First-principles data

Cd5OSe4 in #119
functional: r2SCAN meta-GGA
average volume per atom: 25.6 Å3/atom

SrPtSi3 in #107
functional: rev-vdW-DF2
average volume per atom: 18.6 Å3/atom

Ta6O in #12
functional: HSE12s+SOC
average volume per atom: 16.2 Å3/atom

RbYS2 in #194
functional: DFT (PBEsol)
average volume per atom: 26.4 Å3/atom
measured: RbYS2 (R-3m): volume 26.95 Å³/atom (302 K, diffraction)

La3YO in #221, at 0.5 GPa
functional: optB88-vdW
average volume per atom: 28.1 Å3/atom

CaMg2Ag2 in #139
functional: HSE06 hybrid DFT
average volume per atom: 23.9 Å3/atom

ordered AuIn0.5Ga0.5O2 in #51
functional: DFT (PBEsol)
average volume per atom: 13.3 Å3/atom

InAlGa2TeSe3 in Cm, -0.8% biaxial strain in the (100) plane
functional: HSE06+D3(BJ)
average volume per atom: 25.9 Å3/atom